Calculated properties

Compound	Space group	System	Method	Remark	Result	measured
hexagonal mercuric telluride	P63/mmc, no. 194	-	MACE-MPA-0 (machine-learned potential)	-	mean atomic volume 30 Å3/atom	HgTe (F-43m): volume 33.50 Å³/atom (diffraction)
Pb2SSe	R-3m	-	vdW-DF-cx	-	K0 54 GPa	-
cubic lead zirconium oxide	-	-	LDA	-	theoretical direct gap Eg,dir 2.353 eV	-
cubic TiAl2	Fm-3m, no. 225	at the lattice parameters of PtAl2	GGA-PBE	without LO-TO splitting	highest phonon wavenumber at q = 0 (without LO–TO splitting) 379 1/cm	-
monoclinic Al6P2As3Sb	Cm, no. 8	under uniaxial strain of +0.8% in the [001] direction	PET-MAD-S 1.6 (machine-learned potential)	without LO-TO splitting	highest phonon wavenumber at q = 0 (without LO–TO splitting) 393 1/cm	-
cadmoselite (cadmium(II) selenide)	-	-	MACE-MPA-0 (machine-learned potential)	without LO-TO splitting	highest phonon wavenumber at q = 0 (without LO–TO splitting) 164 1/cm	-
HgCuSTe	P3m1	-	GGA-PBEsol	-	mean atomic volume 25 Å3/atom	-
monoclinic ordered ZnSe0.5Te0.5	Pm, no. 6	-	PET-OMat-S+D3(BJ) (machine-learned potential)	-	K0 54 GPa	-
cubic HfAl2	Fd-3m, no. 227	-	r²SCAN	-	mean atomic volume 17 Å3/atom	-
In4P2AsSb	Pm	+1.5% uniaxial strain along [001]	mBJ	doubtful: the gap is so narrow that the bands may be crossed or inverted	theoretical direct gap Eg,dir 0.119 eV	-
tetragonal TiRuIrAl	P4mm, no. 99	at 3 gigapascals	PET-OMat-S+D3(BJ) (machine-learned potential)	-	lowest zone-center optical phonon frequency (negative if imaginary) 150.4 1/cm	-
rhombohedral Sc2GaAlN4	R3m, no. 160	at 9 gigapascals	GGA-PBE	-	mean atomic volume 10 Å3/atom	-
monoclinic PtNiCu2	Cm, no. 8	-	GGA-PBE	-	average DOS within approximately ±0.2 eV of the Fermi level 0.878 states/eV per atom; average Fermi velocity 2.757 10⁵ m/s; largest local magnetic moment (spin contribution) 0.197 μ_B	-
tetragonal Gd2SiMoO8	I-4, no. 82	ε_biax = +1.5% in the (001) plane, all other strains zero	GGA-PBEsol	-	net magnetic moment μ 1.2 μB/atom	-
trigonal WMoPt3Al7	P312, no. 149	(11-20) in-plane biaxial strain of -1.5%	r²SCAN	-	unit-cell edge length a 4.907 Å; unit-cell parameter c 8.363 Å; volumetric mass density 9.886 g/cm^3; average nearest-neighbor distance ⟨dNN⟩ 2.646 Å; d_min(Al–first shell) 2.633 Å; longest Al bond length in the first coordination shell 2.948 Å	-
rhombohedral RhCo3Si4	R3, no. 146	(0001) in-plane biaxial strain of +0.8%	GGA-PBE	-	theoretical energy band gap 0.0 eV	-